Simulation summary

Within PBE+D3(BJ), BiSbTe3 [R3m] is found to have a volume of 32.5 Å³ per atom.
IrPt3GeSi3 [Pm] was studied in PBE, where its volume equals 15.5 Å³ per atom.
Experimentally, unstrained ZnSiO3 (C2/c) has a volume of 11.05 Å³/atom (diffraction). ZnSiO₃ [Imm2, #44] (+1.2% (100) biaxial strain) was studied in MACE-MPA-0 (machine-learned potential), where its volume equals 9.3 Å³ per atom.
Within PBE, Fe₂RhNi₅ [Pmmm, #47] is found to have a volume of 11.6 Å³ per atom.
When GaP (F-43m) at ambient pressure is measured, the volume is 20.24 Å³/atom (diffraction). zinc-blende GaP [F-43m] (at 4 GPa) was studied in GFN1-xTB (tight binding), where its volume equals 21.4 Å³ per atom.
In experiments on HgS (F-43m), the volume is 25.05 Å³/atom (diffraction). Within LAK, HgS [P6₃mc, #186] is found to have a volume of 27.7 Å³ per atom.
Within MACE-MPA-0 (machine-learned potential), Th₂CeO₆ [Immm, #71] (under uniaxial strain of -0.8% in the [001] direction) is found to have a volume of 14.3 Å³ per atom.
Within PBE, Sn₂STe [P4/mmm, #123] is found to have a volume of 29.3 Å³ per atom.
Within PBE, HfSnO₄ [Pmn2₁, #31] is found to have a volume of 12.7 Å³ per atom.
Within PBEsol, Ag₇In₅ [Imm2, #44] (under uniaxial strain of +0.8% in the [100] direction) is found to have a volume of 19.1 Å³ per atom.
HfSi₅C₆ [P3m1, #156] was studied in PBEsol, where its volume equals 11.2 Å³ per atom.
In₃Ge [Fm3̄m, #225] was studied in PET-OMat-S (machine-learned potential), where its volume equals 25.7 Å³ per atom.
Experimentally, CaAl2Si2 (P-3m1) has a volume of 21.11 Å³/atom (diffraction). Within SCAN, CaAl₂Si₂ [P3̄m1, #164] is found to have a volume of 21.0 Å³ per atom.
Sn₃Ge₅ [P3m1, #156] was studied in PBE, where its volume equals 28.4 Å³ per atom.
Within SevenNet-0+D3(BJ) (machine-learned potential), CdMg2ZnS3Se [Cm] (-1.2% biaxial strain in the (001) plane) is found to have a volume of 22.9 Å³ per atom.
W₂Mo₅N₇ [P6̄m2, #187] (-0.75% (0001) biaxial strain) was studied in SevenNet-0 (machine-learned potential), where its volume equals 10.2 Å³ per atom.
Within PBEsol, InGaPAs [P3m1, #156] (+0.5% (112̄0) biaxial strain) is found to have a volume of 24.2 Å³ per atom.
When GeSe (Pnma) is measured, the volume is 22.57 Å³/atom (diffraction). Within r²SCAN+rVV10, rock-salt GeSe is found to have a volume of 21.9 Å³ per atom.
InGa2PAs2 [P3m1] was studied in LDA, where its volume equals 23.4 Å³ per atom.
Within BLYP, Li₃BiO₄ [Pmn2₁, #31] is found to have a volume of 13.2 Å³ per atom.
Within PBEsol, VTiCN [Cm, #8] is found to have a volume of 9.1 Å³ per atom.
As measured, unstrained LaS (Fm-3m) has a volume of 24.24 Å³/atom (diffraction). Within PET-OMat-S (machine-learned potential), B1 LaS (+2% (001) biaxial strain) is found to have a volume of 26.3 Å³ per atom.
CaMg₄Ta [P6̄m2, #187] was studied in PBE, where its volume equals 24.3 Å³ per atom.
Re₂MoO₉ [P4/mmm, #123] was studied in PBE, where its volume equals 13.7 Å³ per atom.